1. orthorhombic TiAlNb₂O₈ [C222]: GGA-PBEsol (remark: doubtful: it relaxed to a cell whose proportions differ from the given one's by over 8%) polycrystalline longitudinal sound velocity 7.398 km/s, polycrystalline transverse sound velocity 3.317 km/s, Debye temperature derived from elastic moduli 489.6 K
2. L12 VRh₃: PET-OMAD-S (machine-learned potential) polycrystalline longitudinal sound velocity 6.536 km/s, polycrystalline transverse sound velocity 3.782 km/s, Debye temperature derived from elastic moduli 528.6 K
3. triclinic MgZnGeSe₃S [P1]: GGA-PBEsol polycrystalline longitudinal sound velocity 3.888 km/s, polycrystalline transverse sound velocity 2.185 km/s, Debye temperature derived from elastic moduli 252.5 K
4. Y3Ag2 [Cmmm]: GGA-PBEsol polycrystalline longitudinal sound velocity 3.763 km/s, polycrystalline transverse sound velocity 1.947 km/s, Debye temperature derived from elastic moduli 220.8 K
5. tetragonal YLu₃Zn₂In₂ [I4mm]: HSE06 polycrystalline longitudinal sound velocity 3.660 km/s, polycrystalline transverse sound velocity 2.100 km/s, Debye temperature derived from elastic moduli 242.0 K
6. monoclinic La₂Al₂SeS₃ [Cm]: BEEF-vdW polycrystalline longitudinal sound velocity 4.970 km/s, polycrystalline transverse sound velocity 2.902 km/s, Debye temperature derived from elastic moduli 334.6 K
7. Ba2GaTaO6 [Fm-3m]: PET-OMAD-S (machine-learned potential) polycrystalline longitudinal sound velocity 5.859 km/s, polycrystalline transverse sound velocity 3.252 km/s, Debye temperature derived from elastic moduli 458.6 K
8. orthorhombic Al₃P₂As [Imm2]: LDA polycrystalline longitudinal sound velocity 7.090 km/s, polycrystalline transverse sound velocity 3.950 km/s, Debye temperature derived from elastic moduli 476.0 K
9. cubic Ni₆In₂N [Fm-3m]: GGA-PBEsol polycrystalline longitudinal sound velocity 5.271 km/s, polycrystalline transverse sound velocity 2.510 km/s, Debye temperature derived from elastic moduli 370.1 K
10. Na2Tl2Se5S [Cm]: GGA-PBEsol polycrystalline longitudinal sound velocity 2.406 km/s, polycrystalline transverse sound velocity 1.357 km/s, Debye temperature derived from elastic moduli 150.9 K
11. orthorhombic GaAl₂As₃ [C222]: GGA-PBEsol polycrystalline longitudinal sound velocity 5.447 km/s, polycrystalline transverse sound velocity 3.097 km/s, Debye temperature derived from elastic moduli 361.1 K
12. K2HgSe [Fm-3m]: PET-MAD-S 1.6 (machine-learned potential) polycrystalline longitudinal sound velocity 2.497 km/s, polycrystalline transverse sound velocity 1.321 km/s, Debye temperature derived from elastic moduli 139.8 K
13. cubic yttrium platinum antimonide [F-43m]: PET-OMAD-S (machine-learned potential) polycrystalline longitudinal sound velocity 4.250 km/s, polycrystalline transverse sound velocity 2.329 km/s, Debye temperature derived from elastic moduli 271.0 K; vs lab value: longitudinal speed of sound = 4.409 km/s (polycrystal, 92.4% dense, ultrasonic pulse echo), transverse speed of sound = 2.512 km/s (polycrystal, 92.4% dense, ultrasonic pulse echo), Debye temperature = 283 K (polycrystal, 92.4% dense, from elastic constants, from ultrasonic pulse-echo speeds of sound)
14. tetragonal ordered Ba₀.₅Sr₀.₅Mg [P4/mmm]: HSE06 polycrystalline longitudinal sound velocity 3.464 km/s, polycrystalline transverse sound velocity 2.089 km/s, Debye temperature derived from elastic moduli 201.5 K
15. triclinic Mg₂SiGePSb₃ [P1]: HSE06 polycrystalline longitudinal sound velocity 4.599 km/s, polycrystalline transverse sound velocity 2.479 km/s, Debye temperature derived from elastic moduli 271.3 K
16. monoclinic Ni₂Cu₃ [C2/m]: GGA-PBEsol polycrystalline longitudinal sound velocity 5.599 km/s, polycrystalline transverse sound velocity 2.835 km/s, Debye temperature derived from elastic moduli 427.1 K
17. cubic Mo₆RhCu [Pm-3]: MACE-MPA-0 (machine-learned potential) polycrystalline longitudinal sound velocity 6.236 km/s, polycrystalline transverse sound velocity 2.891 km/s, Debye temperature derived from elastic moduli 391.2 K
18. NaPd2H [Fd-3m]: optB88-vdW polycrystalline longitudinal sound velocity 3.820 km/s, polycrystalline transverse sound velocity 1.525 km/s, Debye temperature derived from elastic moduli 202.8 K
19. monoclinic La₄SeS₃Cl₄ [Pm]: HSE06 polycrystalline longitudinal sound velocity 4.482 km/s, polycrystalline transverse sound velocity 2.416 km/s, Debye temperature derived from elastic moduli 277.7 K
20. monoclinic InGaAlSb₂As [Cc]: MACE-MPA-0 (machine-learned potential) polycrystalline longitudinal sound velocity 4.011 km/s, polycrystalline transverse sound velocity 2.176 km/s, Debye temperature derived from elastic moduli 234.2 K
21. monoclinic Ga₄PN₃ [Cm]: r²SCAN polycrystalline longitudinal sound velocity 6.936 km/s, polycrystalline transverse sound velocity 3.956 km/s, Debye temperature derived from elastic moduli 550.7 K
22. Nb3Sb [Pm-3n], at 4 GPa: r²SCAN polycrystalline longitudinal sound velocity 5.933 km/s, polycrystalline transverse sound velocity 3.206 km/s, Debye temperature derived from elastic moduli 406.6 K; vs lab value: Nb3Sb (Pm-3n) at ambient pressure: Debye temperature = 345 K (by calorimetry)
23. Sc3GaO [Pm-3m]: PET-OMat-S (machine-learned potential) polycrystalline longitudinal sound velocity 6.431 km/s, polycrystalline transverse sound velocity 3.740 km/s, Debye temperature derived from elastic moduli 484.1 K
24. cubic Sc₅AgS₈ [F-43m]: PET-OMAD-S+D3(BJ) (machine-learned potential) polycrystalline longitudinal sound velocity 5.395 km/s, polycrystalline transverse sound velocity 2.103 km/s, Debye temperature derived from elastic moduli 258.6 K
25. cubic K₂YO₆Cl [Fm-3m]: GGA-PBEsol polycrystalline longitudinal sound velocity 7.625 km/s, polycrystalline transverse sound velocity 4.542 km/s, Debye temperature derived from elastic moduli 655.4 K
26. zinc-blende InSb [F-43m]: PET-OMAD-S (machine-learned potential) polycrystalline longitudinal sound velocity 3.751 km/s, polycrystalline transverse sound velocity 2.032 km/s, Debye temperature derived from elastic moduli 207.2 K; vs lab value: longitudinal speed of sound = 3.7 km/s, transverse speed of sound = 1.91 km/s (293 K), Debye temperature = 202 K
27. InAl2AsPSb [C2]: PET-MAD-S 1.6 (machine-learned potential) polycrystalline longitudinal sound velocity 4.908 km/s, polycrystalline transverse sound velocity 2.706 km/s, Debye temperature derived from elastic moduli 304.1 K
28. TiAg2Au [I4/mmm]: GGA-PBEsol polycrystalline longitudinal sound velocity 4.218 km/s, polycrystalline transverse sound velocity 2.009 km/s, Debye temperature derived from elastic moduli 264.8 K
29. orthorhombic In₂Ga₂AlP₅ [Imm2]: GGA-PBEsol polycrystalline longitudinal sound velocity 5.670 km/s, polycrystalline transverse sound velocity 3.179 km/s, Debye temperature derived from elastic moduli 375.1 K
30. monoclinic Co₂Fe₃ [C2/m]: GGA-PBEsol polycrystalline longitudinal sound velocity 6.421 km/s, polycrystalline transverse sound velocity 3.476 km/s, Debye temperature derived from elastic moduli 519.5 K
31. SrCaAgBi [F-43m]: GGA-PBEsol polycrystalline longitudinal sound velocity 3.256 km/s, polycrystalline transverse sound velocity 1.852 km/s, Debye temperature derived from elastic moduli 199.6 K
32. Y2Ir2Cu [Immm]: GGA-PBEsol polycrystalline longitudinal sound velocity 4.211 km/s, polycrystalline transverse sound velocity 1.978 km/s, Debye temperature derived from elastic moduli 248.2 K